Calculated properties

Task: estimate the DFT-LDA result for PbGe3 (space group R3m) (on the lattice of SnGe3).
Answer: density of states N(E) averaged over approximately EF ± 0.2 eV 0.083 states/eV per atom

Task: estimate the SevenNet-l3i5 (machine-learned potential) result for Ba2Al2O5 (space group C2/m).
Answer: formation energy -2.83 eV atom⁻¹

Q: What does r2SCAN meta-GGA give for InAl2P2As (space group P3m1) (+1.5% biaxial strain in the (10-10) plane)?
A: The frequency of the lowest Γ-point optical mode (negative values denote imaginary frequencies) is 61.86 cm-1, the mean κ_lat (T = 300 K) is 24.12 W/m-K, the basal-plane (⊥ c) lattice thermal conductivity at room temperature is 29.02 W/m-K, the κL,c(300 K) is 14.32 W/m-K and the average κL at room temperature (isotopically pure) is 24.15 W/m-K.

Q: What does DFT-LDA give for Li6AsSb (space group P-6m2)?
A: The mh* (harmonic average over directions) is 0.419 m_0.

Q: What does DD-RSH-CAM+SOC give for Cd2SeTe (space group I-42d)?
A: The calculated band-gap energy is 1.49 eV.

Q: What does DFT (PBEsol) give for ScZn3GaSe6 (space group R3m)?
A: The formation energy is -0.82 eV atom⁻¹.

Q: What does DFT (PBEsol) give for WTi3Si4 (space group Pmm2)?
A: The bulk modulus K is 164 GPa.

Q: What does M06-SX give for ScGaN2 (space group P4/nmm)?
A: The V/N is 10.5 Å^3/atom.

Q: What does mBJ give for BaZrAsPO8 (space group Cm)?
A: The calculated band-gap energy is 5.24 eV.

Q: What does DFT (PBEsol) give for α-diplatinum silicide (+1% uniaxial strain along [001])?
A: The electrical resistivity at 300 K is 4.2 μΩ-cm.
In experiments on Pt2Si (I4/mmm), the resistivity is 35.2 μΩ cm (film, 295 K, four-point probe).

Task: estimate the M06-2X result for BaS3 (barium trisulfide) (space group Cmcm) (on the lattice of BaSe3).
Answer: calculated minimum vertical band gap 4.218 eV
In experiments on BaS3 (P-421m), the optical gap is 2.6 eV (give or take 0.1, at room temperature, from a Tauc plot of transmittance, on a polycrystalline film).

Task: estimate the AM05 result for AlCu (space group P6/mmm) (+2.4% uniaxial strain along [1-100]).
Answer: V/N 14.9 Å^3/atom
In the lab, unstrained AlCu (C2/m) shows a volume of 14.03 Å³/atom (diffraction).